Computed values

With r²SCAN, we obtain for SnNbZr (space group #139) ((110) plane strained biaxially by +1%) a unit-cell parameter a of 4.058 angstrom, a cell length c of 15.73 angstrom, a density of 7.769 g/cc, a mean NN distance of 2.890 angstrom, a minimum distance from Sn to its nearest neighbors of 2.911 angstrom and a maximum distance from Sn to its first-shell neighbors of 2.989 angstrom.
With r2SCAN+D3(BJ), we obtain for N2SeS2O2 (space group C2/c) (at 1.5 GPa) a unit-cell parameter a of 15.96 angstrom, a lattice parameter b of 4.332 angstrom, a cell length c of 6.634 angstrom, a density of 2.977 g/cc, a mean NN distance of 1.536 angstrom and a minimum distance from Se to its nearest neighbors of 1.810 angstrom.
With r²SCAN, we obtain for ordered Mg0.5Cd0.25Zn0.25O (space group #115) (-1% strain applied along the [001] axis) a unit-cell parameter a of 3.321 angstrom, a cell length c of 9.279 angstrom, a density of 4.711 g/cc, a mean NN distance of 2.001 angstrom, a minimum distance from O to its nearest neighbors of 1.973 angstrom and a maximum distance from O to its first-shell neighbors of 2.186 angstrom.
When ScS (Fm-3m) is measured, a = 5.192 Å (Guinier powder X-ray diffraction) and the density is 3.66 g/cm³ (x-ray). With r²SCAN, we obtain for rocksalt scandium monosulfide a unit-cell parameter a of 5.208 angstrom, a density of 3.621 g/cc, a mean NN distance of 2.604 angstrom, a minimum distance from S to its nearest neighbors of 2.604 angstrom and a maximum distance from S to its first-shell neighbors of 2.604 angstrom.
With r²SCAN, we obtain for LiCdInSe3 (space group Cm) (-1.2% biaxial strain in the (001) plane) a unit-cell parameter a of 13.93 angstrom, a lattice parameter b of 4.184 angstrom, a cell length c of 6.098 angstrom, a density of 4.865 g/cc, a mean NN distance of 2.546 angstrom and a minimum distance from Se to its nearest neighbors of 2.494 angstrom.
With HSE06, we obtain for PdLaSb (space group #216) a unit-cell parameter a of 6.810 angstrom, a density of 7.719 g/cc and a mean NN distance of 2.949 angstrom.
With PBEsol, we obtain for Ni6Ge2Si (space group #189) ((0001) plane strained biaxially by -2%) a unit-cell parameter a of 6.242 angstrom, a cell length c of 3.033 angstrom, a density of 8.525 g/cc, a mean NN distance of 2.307 angstrom, a minimum distance from Ni to its nearest neighbors of 2.248 angstrom and a maximum distance from Ni to its first-shell neighbors of 3.033 angstrom.
Calculations on ordered Sn0.1Ge0.3Si0.6 (space group #44) with r²SCAN yield a unit-cell parameter a of 3.963 angstrom, a lattice parameter b of 3.964 angstrom, a cell length c of 28.18 angstrom, a density of 3.790 g/cc and a mean NN distance of 2.410 angstrom.
With r²SCAN, we obtain for Y2ScInN4 (space group P4/mmm) (+3% biaxial strain in the (001) plane) a unit-cell parameter a of 4.907 angstrom, a cell length c of 4.663 angstrom, a density of 5.820 g/cc, a mean NN distance of 2.332 angstrom, a minimum distance from In to its nearest neighbors of 2.332 angstrom and a maximum distance from In to its first-shell neighbors of 2.454 angstrom.
When BaBiO3 (perovskite, C2/m) is measured, a = 4.354 Å (pseudo-cubic cell parameter of monoclinic crystal, powder x-ray diffraction, on the paper's own axes). When unstrained BaBiO3 (orthorhombic) is measured, the density is 7.88 g/cm³. With r²SCAN, we obtain for monoclinic barium bismuthate (space group #12) ((001) plane strained biaxially by -1%) a unit-cell parameter a of 10.54 angstrom, a lattice parameter b of 6.090 angstrom, a cell length c of 6.224 angstrom, a density of 7.986 g/cc, a mean NN distance of 2.255 angstrom and a minimum distance from O to its nearest neighbors of 2.119 angstrom.
Calculations on In3Hg3As2PSe3 (space group #8) ((010) plane strained biaxially by +3%) with r²SCAN yield a unit-cell parameter a of 7.678 angstrom, a lattice parameter b of 12.61 angstrom, a cell length c of 7.742 angstrom, a density of 6.403 g/cc, a mean NN distance of 2.605 angstrom and a minimum distance from P to its nearest neighbors of 2.516 angstrom.
With HSE06, we obtain for ordered AlAs0.2Sb0.8 (space group #160) (under 6 GPa pressure) a unit-cell parameter a of 4.173 angstrom, a cell length c of 51.22 angstrom, a density of 4.496 g/cc, a mean NN distance of 2.534 angstrom, a minimum distance from As to its nearest neighbors of 2.411 angstrom and a maximum distance from As to its first-shell neighbors of 2.498 angstrom.
Calculations on ordered CdBeS1.5Se0.5 (space group #160) (-1.5% strain applied along the [1-100] axis) with r²SCAN yield a unit-cell parameter a of 3.782 angstrom, a cell length c of 38.80 angstrom, a density of 4.287 g/cc, a mean NN distance of 2.281 angstrom, a minimum distance from Se to its nearest neighbors of 2.210 angstrom and a maximum distance from Se to its first-shell neighbors of 2.319 angstrom.
With HSE06, we obtain for AuCuTlRbI4 (space group #5) a unit-cell parameter a of 12.19 angstrom, a lattice parameter b of 9.072 angstrom, a cell length c of 8.465 angstrom, a density of 5.147 g/cc, a mean NN distance of 2.789 angstrom and a conventional-cell β of 133.1 deg.
Calculations on GdSiO (space group #12) (+2% strain applied along the [11-20] axis) with PBEsol yield a unit-cell parameter a of 6.660 angstrom, a lattice parameter b of 3.797 angstrom, a cell length c of 8.599 angstrom, a density of 6.366 g/cc, a mean NN distance of 2.308 angstrom and a minimum distance from Si to its nearest neighbors of 2.396 angstrom.
As measured, CsMgCl3 (hexagonal, CsNiCl3 type, P63/mmc) at ambient pressure has a density of 3.07 g/cm³ (single crystal, directly measured density). Calculations on cubic perovskite cesium magnesium trichloride (space group #221) (under 2 GPa pressure) with r²SCAN yield a unit-cell parameter a of 4.995 angstrom, a density of 3.512 g/cc, a mean NN distance of 2.704 angstrom, a minimum distance from Mg to its nearest neighbors of 2.497 angstrom, a maximum distance from Mg to its first-shell neighbors of 2.497 angstrom and a relative volume change of -4.848 %.